Computed values

In6CdAs4Se4 (F-43m) by DFT-HSE06 -> theoretical E_gap 0.67 eV
ScAl2C2 (P-3m1) by DFT-PBEsol -> theoretical E_gap 0.00 eV
V4Ta2O9 (P-3c1) by r2SCANh -> theoretical E_gap 1.89 eV
AlMg2AgS4 (Pmn21) by HSE06+D3 -> theoretical E_gap 3.94 eV
TiCuLiO3 (R3c) by DFT-HSE06 -> theoretical E_gap 2.86 eV
ReAlSi (P4/nmm) by DFT-r2SCAN -> theoretical E_gap 0.57 eV
Cs4CdBi2 (R-3m) by DFT-HSE06 -> theoretical E_gap 0.90 eV
Sn2MgAs2S2 (R-3m) by HSE06+D3 -> theoretical E_gap 1.60 eV
Ag4MgCa (F-43m) by DFT-r2SCAN -> theoretical E_gap 0.00 eV
Al7Ge2Si5Se6 (P3m1) by DFT-PBEsol -> theoretical E_gap 0.00 eV
Ba4PbZr2PoO12 (R3) by r2SCANh -> theoretical E_gap 2.77 eV
Ruddlesden-Popper Hf2Sr3O7 (Cmc21) by G0W0 with spin-orbit coupling -> theoretical E_gap 6.49 eV
ZnCuAgSiTe4 (Pc) by r2SCANh -> theoretical E_gap 1.76 eV
SrCaYInTe4 (P2/m) by HSEsol -> theoretical E_gap 0.98 eV
AlAcS3 (Pnma) by DFT-HSE06 -> theoretical E_gap 1.68 eV
BiLa3O3 (C2/c) by DFT-r2SCAN -> theoretical E_gap 0.00 eV
LuB3O6 (P63/mmc) by DFT-HSE06 -> theoretical E_gap 5.93 eV
carborundum (SiC) (Pnnm) by DD-r2SCANH -> theoretical E_gap 3.61 eV [observed: SiC (phase not stated): band gap 2.9 eV]
potassium bismuth disulfide (KBiS2) (R-3m) by DFT-HSE06 -> theoretical E_gap 2.14 eV [observed: band gap 1.55 eV (powder, diffuse reflectance)]
BaPbHf2Ge3O12 (P212121) by DFT-HSE06 -> theoretical E_gap 5.79 eV
ZnBiSrBaO6 (F-43m) by DFT-r2SCAN -> theoretical E_gap 0.00 eV
RbBiF4 (Ama2) by DD-r2SCANH with spin-orbit coupling -> theoretical E_gap 8.33 eV
κ-gallia by DFT-r2SCAN -> theoretical E_gap 3.16 eV [observed: band gap 4.9 eV (κ)]
HfNdSi4C2N5 (Cc) by DFT-HSE06 (remark: 4f levels left out) -> theoretical E_gap 2.33 eV